First-principles data

DFT-r2SCAN predicts that the (11-20) surface of Nb2CSi [P63/mmc] (4.8 Å film) has a surface energy per unit area of 2.41 J/m2.
DFT-HSE06 predicts that the P_S defect (site 4 of 4) in SnPb2S2Se [#6] (1 out of 8) has an energy of substitution of 1.57 eV.
DFT-HSE06 gives the K_Sr defect in SnLa2SrO6 [#148] (1 out of 4) (remark: doubtful: it includes the strain energy of another functional's geometry) an energy of substitution of 5.62 eV.
DFT-PBEsol gives the (100) surface of CsCdAs [P4/nmm] (13.8 Å film) an electron affinity (EA) of 2.54 eV.
MACE-MPA-0 (machine-learned potential) predicts that Zn5Co6Hf [#65] has a wavenumber of the lowest-lying optical phonon at the Brillouin zone centre (negative if imaginary) of 50.45 cm^-1.
TASK gives the (110) surface of ScZrInGa [P4mm] (6.5 Å film) (remark: doubtful) a DOS near E_F (about ±0.2 eV) of 0.733 states/eV per atom.
DFT-HSE06 predicts that the Ni2MoSi3(11-20) surface [#160] (5.6 Å thick layer) has a work function of 4.48 eV.
DFT-HSE06 predicts that the KRbS(010) surface [#62] (9.9 Å thick layer) has a surface energy per unit area of 0.28 J/m2.
DFT-PBEsol predicts that the Fe_Ni^{×} defect (next to 4 Co, 4 Ni and 4 Pd) in Ni4PdCo2Fe [#115] (32-atom supercell, referenced to the pure elements) has a formation energy E_f of -0.19 eV.
PET-MAD-S 1.6 (machine-learned potential) predicts that Ga2PdLaSi [#44] has a mean atomic volume of 18.8 A^3/atom.
DFT-PBEsol gives Heusler SnPd2Er a lattice parameter along the a axis of 6.674 Å, a crystallographic density D_x of 11.14 g/cm3, a nearest-neighbor distance averaged over all atoms of 2.890 Å and a shortest interatomic distance of 2.890 Å. Experimentally, SnPd2Er (Fm-3m) has a = 6.692 Å (diffraction).
DFT-PBEsol predicts that the Ag_Ge defect (6-fold site) in Al6Ge5 [#167] (1 out of 20) has a theoretical energy gap between occupied and unoccupied states of 0.000 eV.
AM05 predicts that the (100) surface of FePt2Ni [I-4m2] (5.6 Å film) has a theoretical band gap of 0.00 eV.
optPBE-vdW gives Ir3Na3Cs6O2Cl16 [#1] (small pair separation) (remark: doubtful: it includes the strain energy of another functional's geometry) a pair binding energy (negative = bound) of -0.356 eV.
rVV10 predicts that Ge2Sb4STe7 [#6] has a mean atomic volume of 31.7 A^3/atom.
DFT-r2SCAN predicts that the Co2RhHf3(100) surface [#65] (9.0 Å thick layer) has a surface energy per unit area of 1.62 J/m2.